Simulation summary

compound & space group & case & method & result & experiment \\
\hline
MoPO5 & P4/n & - & r2SCAN & formation energy per atom -2.3 eV atom⁻¹ & - \\
trigonal WHfS2Se2 & P3m1 & - & rev-vdW-DF2 & a-axis length 3.403 Å; c lattice constant 12.62 Å & - \\
monoclinic Cd3InGaGeO8 & Cm & - & LDA & electron band mass 0.17 m₀ & - \\
MnP-type PtSi & - & Si_i⁰, 32-atom cell & PBE & greatest distance moved by any host atom 0.342 Å & - \\
cotunnite-type SrH2(001) & - & 14.4 Å film & r2SCAN & CBM depth below vacuum 1.0 eV & - \\
rhombohedral NaSbSSe(11-20) & R3m & 8.1 Å film & PBE & CBM depth below vacuum 3.0 eV & - \\
MnP-type NiSi & - & Au_Ni, 25% Au & AM05 & density of states within about 0.4 eV of the Fermi energy 0.369 states/eV per atom & - \\
spinel CdIn2O4 & - & - & PBEsol & a-axis length 9.209 Å; mass per unit volume 6.908 g/cm^3; average nearest-neighbor distance ⟨dNN⟩ 2.191 Å; average distance from Cd to its 4 nearest neighbors 2.200 Å & a = 9.166 Å (diffraction), density = 6.92 g/cm³ (spinel, powder) \\